DFT results

Within DFT (PBEsol), MnP-type FeAs [Pnma] is found to have an a-axis length of 5.382 angstrom, a b lattice parameter of 3.219 angstrom, a lattice parameter c of 5.960 angstrom, a density of 8.410 g cm⁻³, an average nearest-neighbour interatomic distance of 2.304 angstrom and a shortest As nearest-neighbour distance of 2.304 angstrom. Measurements on it find a = 6.03 Å (oP8, on the paper's own axes) and a density of 7.85 g/cm³ (300 K).

Within DFT (PBEsol), AsGa$_3$Sb$_2$ [Imm2] (with the lattice vectors of In$_3$AsSb$_2$) is found to have a lowest optical phonon frequency at Γ (imaginary shown as negative) of 60.84 cm-1.

YGa2AlN4 [P2/m] was studied in DFT-LDA, where its CBM effective mass equals 0.39 m_e.

CuLaO$_4$Sr [I4mm] ((001) in-plane biaxial strain of -3%) was studied in r2SCAN meta-GGA, where its DOS within ~0.2 eV of E$_F$ equals 0.321 states/eV per atom, its energy difference ΔE with respect to the unstrained lattice equals 15.30 meV/atom and its mean in-plane stress σ$_∥$ (positive = tensile) equals -5.828 GPa.

Within PBE+D3(BJ), Se$_4$VW [P$\bar{6}$m2] (-1.5% strain applied along the [1$\bar{1}$00] axis) is found to have a magnetization M of 0.14 μB/atom.

Within PET-OMat-S (machine-learned potential), FeReS$_4$ [P2/m] is found to have an average volume per atom of 15.0 Å³/atom.

Bi$_8$Te$_9$ [R$\bar{3}$m] ((0001) in-plane biaxial strain of +1.5%) was studied in PBE+D4, where its calculated VBM–CBM gap equals 0.00 eV.

B$_3$N$_4$Sb [Imm2] (at p = 3 GPa) was studied in optB86b-vdW, where its calculated VBM–CBM gap equals 0.00 eV.

Within rVV10, AlAs$_3$B$_2$ [Amm2] is found to have a density of 3.517 g cm⁻³, an average nearest-neighbour interatomic distance of 2.029 angstrom, an a-axis length of 7.513 angstrom, a b lattice parameter of 3.574 angstrom, a lattice parameter c of 19.23 angstrom and an average distance from the As site to the atoms in its nearest-neighbour shell of 2.002 angstrom.

Within PBE+D3(BJ), NbS$_3$SeW [P3m1] is found to have a formation enthalpy of -0.95 eV atom⁻¹.

H$_2$LiN [Fddd] was studied in MACE-MPA-0+D3(BJ) (machine-learned potential), where its average volume per atom equals 8.1 Å³/atom. Experiment gives H2LiN (I-4) a volume of 8.13 Å³/atom (diffraction).

Within mBJ, B$_3$N$_2$P [Imm2] (+1.6% strain along [100], no Poisson relaxation) (remark: doubtful) is found to have a m$_h$* (harmonic average over directions) of 0.454 m_e.

C$_6$Si$_5$Sn [P3m1] was studied in DFT (PBEsol), where its CBM effective mass equals 0.44 m_e.

Within MACE-MPA-0 (machine-learned potential), Mg$_4$Se$_9$Ta$_2$ [P$\bar{3}$c1] is found to have a C$_{44}$ of 9.94 GPa, a Poisson's ratio from the Hill-averaged bulk and shear moduli of 0.361, an isotropic aggregate V$_P$ of 3.599 km s⁻¹, a shear sound speed (polycrystalline) of 1.678 km s⁻¹ and a θ$_D$ from the mean sound velocity of 195.7 K.

alpha-Ti [P63/mmc] was studied in MACE-MPA-0 (machine-learned potential) (remark: without LO-TO splitting), where its highest phonon wavenumber at q = 0 (without LO–TO splitting) equals 115 cm-1.

Within r2SCAN meta-GGA, RuIrO4 [Cmmm] (-1.5% biaxial strain in the (100) plane) is found to have a DOS within ~0.2 eV of E$_F$ of 0.428 states/eV per atom, an energy difference ΔE with respect to the unstrained lattice of 11.10 meV/atom and a mean in-plane stress σ$_∥$ (positive = tensile) of -11.26 GPa.

Within DFT (PBEsol), InRbS$_2$ [I$\bar{4}$2d] is found to have a formation enthalpy of -0.92 eV atom⁻¹.

ordered Hg$_{0.5}$Zn$_{0.5}$S$_{0.75}$Te$_{0.25}$ [P3m1] (+4.5% [1$\bar{1}$00]/[0001] shear strain) was studied in PET-OMAD-S (machine-learned potential), where its energy difference ΔE with respect to the unstrained lattice equals 2.692 meV/atom and its τ equals 0.775 GPa.

Within PET-OMat-S (machine-learned potential), ordered Hf$_{0.25}$Zr$_{0.5}$Ti$_{0.25}$O$_2$ [C222] (+1.6% strain along [001], no Poisson relaxation) (remark: without LO-TO splitting) is found to have a highest phonon wavenumber at q = 0 (without LO–TO splitting) of 769 cm-1.

Within DFT (PBEsol), Bi2TiAlO6 [Amm2] (-1% uniaxial strain along [010]) is found to have an a-axis length of 7.750 angstrom, a b lattice parameter of 5.424 angstrom, a lattice parameter c of 5.606 angstrom, a density of 8.298 g cm⁻³, an average nearest-neighbour interatomic distance of 1.959 angstrom and a shortest O nearest-neighbour distance of 1.872 angstrom.

ordered Cd$_{0.5}$Zn$_{0.5}$Te [P3m1] was studied in DFT (PBE), where its average volume per atom equals 32.5 Å³/atom.

Within PBE0, sulvanite Cu$_3$S$_4$V is found to have a calculated VBM–CBM gap of 2.82 eV. Measurements on it find an optical gap of 1.3 eV (at an unstated temperature, by infrared absorption).

Within r2SCAN meta-GGA, silver nickelate [Cmcm] is found to have a DOS within ~0.4 eV of E$_F$ of 0.443 states/eV per atom and a highest spin moment of any atom of 0.978 μ_B. In the lab, AgNiO2 (2H hexagonal, charge-ordered sqrt3 x sqrt3 cell, P6322) shows an ordered moment of 1.522 μB (for Ni, 4 K, neutron powder diffraction).

CdHgZnSe3 [P3m1] was studied in Stillinger-Weber (force field), where its average volume per atom equals 26.0 Å³/atom.